| Crystal | Symmetry | System | Method | Remark | Result | experiment |
|---|---|---|---|---|---|---|
| monoclinic U2N3I3 | Pm, monoclinic | - | HSE06 hybrid DFT | doubtful | calculated band gap 0.00 eV | - |
| orthorhombic Ti3NbO8 | Cmmm, orthorhombic | - | MACE-MPA-0 (machine-learned potential) | - | bulk modulus 225 GPa | - |
| tetragonal HgTe | P42/mnm, tetragonal | - | DFT (PBEsol) | - | volume 36.6 Å³ per atom | HgTe (F-43m): volume 33.85 Å³/atom (diffraction) |
| Cd2InVAs4 | I-4 | +0.75% biaxial strain in the (001) plane | HSE03 | - | energy relative to the unstrained cell 0.562 meV/atom; mean in-plane stress, positive in tension 0.455 GPa | - |
| trigonal Hf3NbC2Si2 | P3m1, trigonal | - | MS2 | - | calculated band gap 0.00 eV | - |
| body-centered cubic Sr | - | - | r2SCAN+rVV10 | - | density of states within about 0.2 eV of the Fermi level 1.504 states/eV per atom; mean Fermi velocity 2.850 10⁵ m/s | - |
| RbZnCrF6 | P312 | - | DFT-LDA | - | largest spin moment on one atom 2.356 μB | - |
| trigonal Ga3BAs4 | P3m1, trigonal | - | r2SCAN meta-GGA | - | formation energy -0.20 eV per atom | - |
| orthorhombic WCrFe | Imma, orthorhombic | - | DFT (PBEsol) | - | density of states within about 0.2 eV of the Fermi level 1.186 states/eV per atom | - |
| Ag5Cu3 | P2/m | +1.6% biaxial strain in the (001) plane | EAM (force field) | - | energy relative to the unstrained cell 2.662 meV/atom; mean in-plane stress, positive in tension 1.639 GPa | - |
| trigonal SrHg2P2 | P-3m1, trigonal | - | HSE06 hybrid DFT | - | calculated band gap 0.00 eV | - |
| rhombohedral graphite (C) | R-3m, rhombohedral | at 4 GPa | r2SCAN+rVV10 | - | volume 8.1 Å³ per atom | C (R-3m) at ambient pressure: volume 8.74 Å³/atom (diffraction) |
| monoclinic PtCo2NiGe4 | Pm, monoclinic | - | DFT (PBEsol) | - | formation energy -0.38 eV per atom | - |
| TaPdTe4 | Cm | -0.5% biaxial strain in the (100) plane | DFT-LDA | - | density of states within about 0.2 eV of the Fermi level 0.564 states/eV per atom | - |
| orthorhombic CoAlPb | Pnma, orthorhombic | - | PET-OMat-S (machine-learned potential) | without LO-TO splitting | highest zone-center phonon frequency 294 cm⁻¹ | - |
| Co3PdTe8 | C2/m | -1.6% uniaxial strain along [010] | r2SCAN meta-GGA | - | lattice constant a 11.19 Å; lattice constant b 7.559 Å; lattice constant c 8.630 Å; density 7.621 g/cm³; mean distance to the nearest neighbour 2.552 Å; shortest distance from Co to its first shell of neighbours 2.530 Å | - |
| tetragonal Pb3In2O5Se | P4/mmm, tetragonal | - | DFT (PBEsol) | - | density 8.959 g/cm³; mean distance to the nearest neighbour 2.364 Å; lattice constant a 4.166 Å; lattice constant c 10.79 Å; mean distance from the Pb site to its first shell of neighbours 2.856 Å | - |
| orthorhombic VMnCoNi | Pmmm, orthorhombic | - | DFT-LDA | - | orbital moment of the most magnetic element 0.015 μB; Poisson's ratio (Hill average) 0.276; longitudinal speed of sound in a polycrystal 7.163 km/s; transverse speed of sound in a polycrystal 3.982 km/s; elastic Debye temperature 604.4 K | - |
| rock-salt GaP | Fm-3m | - | MACE-MPA-0 (machine-learned potential) | - | volume 16.8 Å³ per atom | GaP (F-43m): volume 20.24 Å³/atom (diffraction) |
| monoclinic Zn5Al2 | C2/c, monoclinic | - | DFT (PBEsol) | - | formation energy 0.05 eV per atom | - |
| Ag2Mo2O7 | P-1 | -2% biaxial strain in the (100) plane | r2SCANh | - | calculated smallest direct gap 3.129 eV | unstrained Ag2Mo2O7 (P-1): smallest direct gap 2.71 eV (diffuse reflectance) |
| orthorhombic PbSe | Cmcm, orthorhombic | - | rev-vdW-DF2 | doubtful | hole mass (harmonic mean over directions) 0.170 m_e | PbSe (Fm-3m): hole mass 0.34 m_e (weighted average) |
| rhombohedral Pd2NiSi4 | R-3m, rhombohedral | - | SevenNet-l3i5 (machine-learned potential) | without LO-TO splitting | highest zone-center phonon frequency 371 cm⁻¹ | - |
| monoclinic CrWN2 | Cm, monoclinic | -2.25% biaxial strain in the (001) plane | DFT (PBEsol) | - | net magnetic moment 0.00 μB per atom | - |